DFT results

With Boltzmann equation in PET-OMat, on a structure that the potential relaxed and DFT didn't, we obtain for double perovskite Ba2CoReO6 (temperature: 300) (remark: without scattering by spins) an average lattice thermal conductivity at 300 K from the Boltzmann transport equation with a machine-learned potential of 4.36 W/m-K, a phonon thermal conductivity in the direction of highest conductivity at 300 K from Boltzmann transport calculations with an ML potential of 4.36 W/m-K, a smallest principal value of the MLIP-based BTE lattice thermal conductivity tensor at 300 K of 4.36 W/m-K, a ratio of largest to smallest principal lattice thermal conductivity at 300 K from the phonon Boltzmann equation with a machine-learnt potential of 1.00, a mean lattice contribution to the thermal conductivity at 300 K with all elements monoisotopic (Boltzmann equation, machine-learnt potential) of 4.38 W/m-K and an a-axis lattice thermal conductivity at 300 K (BTE, machine-learned potential) of 4.36 W/m-K. Calculations on thortveitite-type Sc2Si2O7 (temperature: 300) with Boltzmann equation in PET-OMat, on a structure that the potential relaxed and DFT didn't yield an average lattice thermal conductivity at 300 K from the Boltzmann transport equation with a machine-learned potential of 8.15 W/m-K, a phonon thermal conductivity in the direction of highest conductivity at 300 K from Boltzmann transport calculations with an ML potential of 8.78 W/m-K, a smallest principal value of the MLIP-based BTE lattice thermal conductivity tensor at 300 K of 7.69 W/m-K, a ratio of largest to smallest principal lattice thermal conductivity at 300 K from the phonon Boltzmann equation with a machine-learnt potential of 1.14, a mean lattice contribution to the thermal conductivity at 300 K with all elements monoisotopic (Boltzmann equation, machine-learnt potential) of 8.17 W/m-K and a MLIP-BTE average phonon linewidth normalized by frequency at 300 K of 2.09 %. When Sc2Si2O7 (C2/m) is measured, the thermal conductivity is 9.3 W/(m K) (polycrystal, 295 K, steady-state thermoreflectance). With Boltzmann equation in PET-MAD, on a structure that the potential relaxed and DFT didn't, we obtain for orthorhombic barium zirconium telluride BaZrTe3 in Pnma (temperature: 300, grain: 20) an average lattice thermal conductivity at 300 K from the Boltzmann transport equation with a machine-learned potential of 1.16 W/m-K, a phonon thermal conductivity in the direction of highest conductivity at 300 K from Boltzmann transport calculations with an ML potential of 1.83 W/m-K, a smallest principal value of the MLIP-based BTE lattice thermal conductivity tensor at 300 K of 0.74 W/m-K, a ratio of largest to smallest principal lattice thermal conductivity at 300 K from the phonon Boltzmann equation with a machine-learnt potential of 2.48, a mean lattice contribution to the thermal conductivity at 300 K with all elements monoisotopic (Boltzmann equation, machine-learnt potential) of 1.16 W/m-K and a MLIP-BTE average phonon linewidth normalized by frequency at 300 K of 2.52 %. Calculations on double perovskite Ba2NiMoO6 (temperature: 300) with Boltzmann equation in PET-OMat, on a structure that the potential relaxed and DFT didn't (remark: without scattering by spins) yield an average lattice thermal conductivity at 300 K from the Boltzmann transport equation with a machine-learned potential of 5.67 W/m-K, a phonon thermal conductivity in the direction of highest conductivity at 300 K from Boltzmann transport calculations with an ML potential of 5.67 W/m-K, a smallest principal value of the MLIP-based BTE lattice thermal conductivity tensor at 300 K of 5.67 W/m-K, a ratio of largest to smallest principal lattice thermal conductivity at 300 K from the phonon Boltzmann equation with a machine-learnt potential of 1.00, a mean lattice contribution to the thermal conductivity at 300 K with all elements monoisotopic (Boltzmann equation, machine-learnt potential) of 5.76 W/m-K and an a-axis lattice thermal conductivity at 300 K (BTE, machine-learned potential) of 5.67 W/m-K.